DFT results

Formula & Symmetry & Case & Functional & Atomic volume [Å³ per atom] & lab value \\
\hline
Hf3Se5Te & P3m1 & - & r2SCAN+D3(BJ) & 26.1 & - \\
CuIrSiS4 & No. 74 & - & PET-OMat-S (machine-learned potential) & 17.0 & - \\
Ba3As6N8O6 & No. 147 & - & SevenNet-0 (machine-learned potential) & 15.7 & - \\
CrRu2Zn & No. 225 & at 10 GPa & r2SCAN-L & 12.6 & - \\
Mg3TaNb2N6 & No. 12 & - & r2SCAN & 10.4 & - \\
Ti2CGe & No. 160 & - & SevenNet-0 (machine-learned potential) & 13.5 & - \\
B2 VRu & - & - & BEEF-vdW & 13.6 & volume = 13.37 Å³/atom (diffraction) \\
LaY2Au2Zn & No. 107 & - & PBEsol & 23.3 & - \\
NbNiCuAl & No. 186 & - & HISS & 13.6 & - \\
ordered Nb0.25Ta0.75 & No. 71 & at 8 GPa & r2SCAN & 17.4 & - \\
cubic ThO2 & - & at 6 GPa & SCAN & 14.2 & ThO2 (Fm-3m) at ambient pressure: volume = 14.57 Å³/atom (diffraction) \\
In3GaNAs3 & R3m & - & r2SCAN & 24.1 & - \\